First-principles data

## LaZrZnCd in #139
DFT-r2SCAN results
average volume per atom: 23.8 Å3/atom

## TiRh2Al3 in P4/mmm, +1.5% biaxial strain in the (001) plane
DFT-PBEsol results
average volume per atom: 14.2 Å3/atom

## CdThF6 in #225
PET-MAD-S 1.6 (machine-learned potential) results
average volume per atom: 22.1 Å3/atom

## AgMgAlTe3 in #8
DFT-PBEsol results
average volume per atom: 31.1 Å3/atom

## Mg3HgTe4 in #215, at 2 gigapascals
PBEsol+D3 results
average volume per atom: 31.9 Å3/atom

## Ga2Sb in #194, uniaxial strain ε = +2.4% along [0001]
DFT-PBEsol results
average volume per atom: 21.6 Å3/atom

## Ta4GeSi7 in #25
DFT (LDA) results
average volume per atom: 14.4 Å3/atom

## LiTiPdIn in F-43m
SevenNet-l3i5 (machine-learned potential) results
average volume per atom: 16.2 Å3/atom

## CuAlSe2 in #84, under biaxial strain of +0.75% in the (001) plane
DFT-PBEsol results
average volume per atom: 25.1 Å3/atom
observed: unstrained CuAlSe2 (I-42d): volume 21.54 Å³/atom (diffraction)

## Pd4Au in #69
DFT-r2SCAN results
average volume per atom: 15.4 Å3/atom

## Cu3SbS4 in #215
TM results
average volume per atom: 19.1 Å3/atom
observed: Cu3SbS4 (I-42m): volume 19.49 Å³/atom (diffraction)

## HfMoGe in #62, under biaxial strain of +3% in the (100) plane
DFT-HSE06 results
average volume per atom: 17.6 Å3/atom

## Ta3Rh in Pm-3n
DFT (LDA) results
average volume per atom: 16.3 Å3/atom

## Ru2Co in C2/c
DFT-PBEsol results
average volume per atom: 12.3 Å3/atom

## tetragonal YC2 in I4/mmm, -1% uniaxial strain along [110]
DFT-HSE06 results
average volume per atom: 13.7 Å3/atom
observed: unstrained YC2 (I4/mmm): volume 13.95 Å³/atom (diffraction)

## SrZrN2 in #166, under biaxial strain of +2.4% in the (0001) plane
DFT-PBEsol results
average volume per atom: 14.8 Å3/atom

## FeB in Cmcm
DFT-PBEsol results
average volume per atom: 7.7 Å3/atom
observed: FeB (Pnma): volume 8.23 Å³/atom (300 K, diffraction)

## Sc3Au2Rh in #123
SevenNet-0 (machine-learned potential) results
average volume per atom: 19.0 Å3/atom

## CaS3 in #41
PET-OMAD-S (machine-learned potential) results
average volume per atom: 21.3 Å3/atom

## 1T-HfS2 in P-3m1
DFT (LDA) results
average volume per atom: 20.9 Å3/atom

## Ge5Sn3 in #160
optB88-vdW results
average volume per atom: 28.8 Å3/atom

## MgHg4Se3Te2 in #160
DFT-HSE06 results
average volume per atom: 31.2 Å3/atom

## KYS2 in R-3m, -1% biaxial strain in the (11-20) plane
DFT-r2SCAN results
average volume per atom: 25.5 Å3/atom
observed: unstrained KYS2 (R-3m): volume 25.54 Å³/atom (293 K, diffraction)

## Rh7Ga in #225
PET-OMat-S (machine-learned potential) results
average volume per atom: 14.0 Å3/atom